Simulation summary

Calculations on tetragonal Si₂CS₂ (space group #119) with HSE06+D3 yield a theoretical least direct gap of 1.99 eV, a density of 2.80 g/cm³ and an energy above competing phases of 96 meV/atom.

With r²SCAN, we obtain for the (11-1) surface plane of monoclinic Ta₂W₃Si₁₀ (space group #12) a surface energy of 2.27 J/m2.

Calculations on the (010) surface of Be3AlAsTe3 (space group Pmn21) with r²SCAN yield a surface energy of 0.28 J/m2.

Calculations on the (001) surface of Sr2BiScO6 (space group P21/c) with r²SCAN yield a surface energy of 1.13 J/m2.

Calculations on AlSiS (space group R-3m) with HSE06 yield a theoretical least direct gap of 2.17 eV.

Calculations on the (109) surface of Sr6CaBi2F10 (space group I4/mmm) with r²SCAN yield a work function of 2.59 eV.

Calculations on the (20-25) surface plane of rhombohedral Li₄ZnGa₂ (space group #160) with r²SCAN yield a surface energy of 0.79 J/m2.

Calculations on orthorhombic CsRbMgCd₂Te₄ (space group #46) (gap: HSE06) with Meep, on r2SCAN+rVV10 with the gap of HSE06 yield a mask's difference in best focus between two pitches of 6.7 nm and a contrast of the mask's dense lines of 95.4 %.

With PBEsol, we obtain for hexagonal Hf₂Zr₃Ga₃ (space group #193) a density of 8.94 g/cm³ and a states at Fermi level of 1.03 per eV per atom.

Calculations on copper with first-order quasi-harmonic phonons in HSE06 (with r2SCAN's k-mesh correction) yield a volume at 300 K with vibrations by HSE06 of 12.20 Å³ per atom and a share of the positive part of the expansion at 300 K that modes with a negative Grüneisen parameter cancel, by HSE06 of 0.00 %. Measurements on it find a volume of 11.58 Å³/atom (diffraction).

With r²SCAN, we obtain for orthorhombic ScMg₃Si₄ (space group #25) a ratio of the second-greatest to the greatest of the three principal plasma energies of 0.65, a share of sunlight that a flat surface absorbs of 46 %, a transmittance of daylight through a film 10 nm thick of 30 %, a plasmonic quality −ε1/ε2 at 300 nm of 0.42, a reflectance at 300 nm of 59 % and a contrast of the reflectance between polarisations at 300 nm of 12 points.

Calculations on monoclinic PZT 75/25 (space group #8) with HSE06 yield a static dielectric constant of 48.3. When PbZr0.75Ti0.25O3 (alloy) is measured, the static permittivity is 380 (ceramic, doped with 1 mol% Nb2O5).

Calculations on HgNiO2 (space group R-3m) with r2SCAN+U yield a density of 9.34 g/cm³ and an energy above competing phases of 12 meV/atom.

With r²SCAN, we obtain for tetragonal GaTaMoO₆ (space group #102) a bulk modulus of 253 GPa.

With Ziman's formula (on r2SCAN's electron-phonon coupling, with PBEsol's spin-orbit correction), we obtain for orthorhombic Lu₃HfN₄ (space group #65) (spin-orbit: if heavy) a rise of the phonon-limited resistivity with temperature at 300 K in r2SCAN, with any correction for spin-orbit coupling of 0.470 % per K.

With r²SCAN, we obtain for the (101) surface of Ga4Bi3Sb (space group I-42m) a surface energy of 0.53 J/m2.